Computed values

ZrNb5 (Cmmm) by PBEsol (remark: doubtful) -> λep 1.731, electronic mean free path at T = 300 K 1.369 nm
PdCu₅ intermetallic (No. 65) by PET-OMat-S (machine-learned potential) -> atomic volume 12 Å³/atom
Ti₃Pt₂CoAl₃ intermetallic (No. 189) by r2SCAN+rVV10 -> computed energy gap 0.0 eV
MgHfRuPt intermetallic (No. 216) by HSE06 (remark: without LO-TO splitting) -> highest-frequency Γ mode without LO–TO splitting 303 cm⁻¹
BaSrMo2O8 (I-4m2) by PBE0 -> computed energy gap 6.2 eV [measured: BaSrMo2O8 (alloy, I41/a): band gap = 4.71 eV (nanostructure, UV-visible absorption)]
Sc4AsP2Bi (P2/m) by r²SCAN -> mean density of states in a window of roughly ±0.4 eV centred on EF 0.178 states/eV per atom, highest zone-center phonon frequency of the computed cell 317.9 cm⁻¹
NaLaTe2 (R-3m) by optB88-vdW -> formation energy per atom -1.5 eV atom⁻¹
potassium rubidium gallium fluoride KRbGa₂F₆ (No. 1) by PBEsol+D3(BJ) (remark: doubtful) -> harmonic mean of the directional hole effective masses 5.195 m_0
scandium gallium aluminum nitride Sc₂GaAlN₄ (No. 123) by BEEF-vdW (remark: without LO-TO splitting) -> highest-frequency Γ mode without LO–TO splitting 713 cm⁻¹
selenium (Se) (No. 152) by HSE06+D3(BJ) -> computed energy gap 1.1 eV [measured: band gap = 1.8 eV (0 K)]
zinc silicide Zn₄Si (No. 65) by WC -> mean density of states in a window of roughly ±0.2 eV centred on EF 0.304 states/eV per atom
LaAuAl intermetallic (No. 12) by MS-PBEl (remark: doubtful: it includes the strain energy of another functional's geometry) -> formation energy per atom -0.7 eV atom⁻¹
Ca2PdO4 (Cmmm) by PBEsol -> shear modulus (VRH average) 54.74 GPa, aggregate Young's modulus Y (VRH) 139.6 GPa, Poisson's ratio from the Hill-averaged bulk and shear moduli 0.275, polycrystalline longitudinal elastic wave velocity vl 6.475 km s⁻¹, transverse sound velocity vt of the polycrystalline aggregate 3.607 km s⁻¹
VH₄O₂Cl₂ (No. 12) by LDA (remark: not the ground state) -> net magnetic moment μ 0.3 μ_B/atom
delta-NiIn (Pm-3m) by GAM -> atomic volume 16 Å³/atom
YScO₂S (No. 99) by PBEsol -> lowest zone-center optical phonon frequency (negative if imaginary) 146.4 cm⁻¹, one-third of the trace of the high-frequency dielectric tensor 5.030, mean long-wavelength refractive index 2.243, optical birefringence (extraordinary minus ordinary) -0.026
Hf₆CO₂ (No. 162) by PBEsol+U -> mean density of states in a window of roughly ±0.2 eV centred on EF 0.788 states/eV per atom
LaY₃Te₄F₄ (No. 10) by PET-MAD-S 1.6 (machine-learned potential) -> atomic volume 25 Å³/atom
Cu₂AgAu intermetallic (No. 10) by MS-PBEl -> mean density of states in a window of roughly ±0.2 eV centred on EF 0.301 states/eV per atom, mean Fermi velocity ⟨vF⟩ 10.29 10⁵ m/s
HfRh2Zn (Fm-3m) by HISS -> computed energy gap 0.0 eV
γ-InSe (R3m), -1% uniaxial strain along [1-100] by DD-RSH-CAM -> computed minimum direct band gap 1.560 eV [measured: unstrained InSe (rhombohedral, R3m): smallest direct gap = 1.35 eV]
MnRh₂Al₃ intermetallic (No. 123), ε_biax = +1.5% in the (001) plane, all other strains zero by HSE06 -> net magnetic moment μ 0.5 μ_B/atom
BaSrSeSO₈ (No. 156), ε_biax = -0.5% in the (10-10) plane by r²SCAN (remark: without LO-TO splitting) -> highest-frequency Γ mode without LO–TO splitting 1161 cm⁻¹
YGaN2 (I-42d) by PBEsol (remark: without LO-TO splitting) -> highest-frequency Γ mode without LO–TO splitting 635 cm⁻¹
Ge₂Si₂C (No. 160), ε_biax = +1.2% in the (0001) plane by r²SCAN (remark: without LO-TO splitting) -> highest-frequency Γ mode without LO–TO splitting 783 cm⁻¹
Zr₂Au₃In₂ intermetallic (No. 166) by r²SCAN -> mean density of states in a window of roughly ±0.2 eV centred on EF 0.607 states/eV per atom
dicobalt silicide (Co₂Si) (No. 225) by r2SCAN-L -> atomic volume 12 Å³/atom [measured: Co2Si (Pnma): volume = 10.89 Å³/atom (diffraction)]
rubidium potassium zinc phosphide RbKZn₂P₂ (No. 164) by r2SCANh+SOC -> atomic volume 25 Å³/atom
elpasolite Cs₂KInF₆ (No. 225) by LDA -> computed energy gap 5.8 eV
Pt (Fm-3m), +2% uniaxial strain along [001] by SCAN -> in-plane ρλ product 3.507 10⁻¹⁶ Ω m², ρλ along the c-axis 3.610 10⁻¹⁶ Ω m², strain energy Es 2.281 meV/atom, uniaxial tensile stress (negative in compression) 2.817 GPa
Ca2P2O7 (C2/m) by MACE-MPA-0 (machine-learned potential) -> atomic volume 13 Å³/atom [measured: Ca2P2O7 (P41): volume = 12.27 Å³/atom (diffraction)]
boron nitride (BN) (No. 216), [110]–[001] shear strain: +2.25% by HSE06 -> computed minimum direct band gap 10.11 eV [measured: BN (hexagonal (layered), P63/mmc): smallest direct gap = 6.42 eV (film, 300 K, photocurrent excitation spectroscopy)]